Calculated properties

crystal  space group  case  functional  remark  result  measured
Sc$_{3}$MoO$_{6}$  Ia$\bar{3}$, #206  element: O  r2SCAN+U  -  energy of a vacancy of O in a face 6.02 eV  -
Zr8O2N3  R-3m  -  r2SCAN  -  shear modulus 59 GPa; Young's modulus 161 GPa  -
Zr$_{5}$Al$_{3}$N  P6$_{3}$/mcm, #193  -  r2SCAN  -  density 5.53 g/cm³; energy above competing phases 53 meV/atom; cohesive energy 5.68 eV/atom; states at Fermi level 0.63 per eV per atom  -
TaW$_{7}$  Im$\bar{3}$m, #229  (1 1 0)-oriented surface  r2SCAN+rVV10  -  surface energy 3.84 J/m²  -
BaSr$_{7}$Bi$_{16}$O$_{48}$  P$\bar{3}$1m, #162  -  HSE06  -  calculated band gap 2.91 eV  -
YZr$_{4}$Ru$_{5}$  R$\bar{3}$m, #166  -  r2SCAN  -  density 8.97 g/cm³; energy above competing phases 13 meV/atom; cohesive energy 6.49 eV/atom; states at Fermi level 0.26 per eV per atom  -
TaSn  Immm  -  r2SCAN  -  net moment 0.00 μB per atom  -
PrAg8Al4  I4/mmm  (310) surface  r2SCAN  -  work function 4.20 eV  -
LaWN3  R3c  -  r2SCAN  -  calculated least direct gap 1.65 eV  smallest direct gap 2.2 eV (powder)
Sr$_{9}$Ca$_{17}$ZnO$_{27}$  R3m, #160  -  r2SCAN  -  net moment 0.00 μB per atom  -
wakefieldite (YVO$_{4}$)  -  -  r2SCAN  -  energy of formation -3.29 eV per atom  -
GaAlTe$_{3}$  Cc, #9  -  HSE06  -  net moment 0.00 μB per atom  -
La2ZrO5  Pnma  (101) surface  the study of adsorption in HSE06 (starting from r2SCAN's structures)  -  adsorption energy of F by HSE06 0.83 eV  -
LaYTe3  Pnma  -  HSE06  -  volume 32.1 Å³ per atom  -
CsMgCl$_{3}$  P6$_{3}$/mmc, #194  -  r2SCAN+rVV10  -  net moment 0.00 μB per atom  -
Zr$_{5}$BN$_{4}$  I4/m, #87  (0 0 1)-oriented surface  RPBE  on (001), next to B and Zr  barrier to splitting gaseous H2 in RPBE 0.33 eV; transition-state energy for splitting H2 in RPBE 0.33 eV; energy of H2's fragments side by side in RPBE -0.03 eV  -